| formula | space group | case | experiment | theory | result |
|---|---|---|---|---|---|
| BaCd2Sb2 | P-3m1 | on the lattice of BaCd2As2 | - | r2SCAN | C33 108.0 GPa; C44 4.72 GPa; ν_VRH 0.419 |
| Al2NP | P-4m2, No. 115 | - | - | PBEsol | C33 159.4 GPa; C44 84.05 GPa; ν_VRH 0.296; Vickers hardness predicted by an empirical model 8.858 GPa; speed of sound (longitudinal, polycrystalline) 8.536 km/s; transverse wave speed cT in a polycrystalline solid 4.591 km/s |
| 2H-tungsten(IV) selenide | P63/mmc, No. 194 | - | WSe2 (2H, P63/mmc): C33 = 52.1 GPa (few layers, 300 K, Raman spectroscopy with linear chain analysis), C44 = 18.6 GPa (few layers, 300 K, Raman spectroscopy with linear chain analysis) | rev-vdW-DF2 | C33 49.85 GPa; C44 17.14 GPa; ν_VRH 0.201 |
| α-quartz silicon(IV) oxide | - | - | C33 = 105.8 GPa (quartz), C44 = 58.26 GPa (α-quartz), longitudinal speed of sound = 5900 m/s, or 5.9 km/s (quartz), transverse speed of sound = 4.09 km/s (295 K, Voigt-Reuss-Hill average of measured elastic constants), Debye temperature = 572 K (α, calorimetric, from low-temperature specific heat) | PBE | C33 88.38 GPa; C44 53.43 GPa; speed of sound (longitudinal, polycrystalline) 5.948 km/s; transverse wave speed cT in a polycrystalline solid 4.128 km/s; Debye characteristic temperature from elastic data 562.2 K |
| wurtzite BeTe | P63mc | - | - | PBEsol | C33 139.9 GPa; C44 33.60 GPa |
| ordered CuCd0.5Zn0.5O2 | P4/mmm, No. 123 | - | - | PBEsol | C33 230.9 GPa; C44 48.72 GPa; ν_VRH 0.384; speed of sound (longitudinal, polycrystalline) 5.664 km/s; transverse wave speed cT in a polycrystalline solid 2.461 km/s; Debye characteristic temperature from elastic data 378.7 K |
| SiC | P3m1 | - | SiC (P63mc): transverse speed of sound = 7.64 km/s (ceramic, pressureless sintered Enhanced Hexoloy, residual porosity, density 3.156 g/cm3, ultrasonic); SiC (phase not stated): Knoop hardness = 2500 kgf/mm² (100 g load, average), longitudinal speed of sound = 11.6 km/s; SiC (α (mainly 6H), P63mc): Poisson's ratio = 0.16 (ceramic, pressureless sintered with B, residual graphite, density 3.163 g/cm3, ultrasonic wave speeds) | PBE | C33 534.1 GPa; C44 159.3 GPa; ν_VRH 0.162; Vickers hardness predicted by an empirical model 28.10 GPa; speed of sound (longitudinal, polycrystalline) 12.06 km/s; transverse wave speed cT in a polycrystalline solid 7.660 km/s |
| ordered Si0.5Ge0.5 | R-3m, No. 166 | - | - | r2SCAN | C33 185.3 GPa; C44 56.63 GPa; ν_VRH 0.203; Vickers hardness predicted by an empirical model 9.464 GPa; speed of sound (longitudinal, polycrystalline) 6.558 km/s; transverse wave speed cT in a polycrystalline solid 4.004 km/s |
| ScBN2 | P4/mmm | - | - | PBE | C33 325.1 GPa; C44 109.8 GPa |
| ZrMg2GeO6 | R3, No. 146 | - | - | PBE | C33 231.6 GPa; C44 72.88 GPa; ν_VRH 0.285; speed of sound (longitudinal, polycrystalline) 7.261 km/s; transverse wave speed cT in a polycrystalline solid 3.982 km/s; Debye characteristic temperature from elastic data 597.0 K |
| ordered Sr0.5Ca0.5O | R-3m, No. 166 | - | - | LDA | C33 206.6 GPa; C44 80.18 GPa; ν_VRH 0.239; speed of sound (longitudinal, polycrystalline) 6.845 km/s; transverse wave speed cT in a polycrystalline solid 4.007 km/s; Debye characteristic temperature from elastic data 539.7 K |
| ordered CuIn0.5Ga0.5O2 | P-3m1, No. 164 | - | - | PBE+U | C33 354.3 GPa; C44 19.47 GPa; ν_VRH 0.360; speed of sound (longitudinal, polycrystalline) 5.433 km/s; transverse wave speed cT in a polycrystalline solid 2.544 km/s; Debye characteristic temperature from elastic data 363.8 K |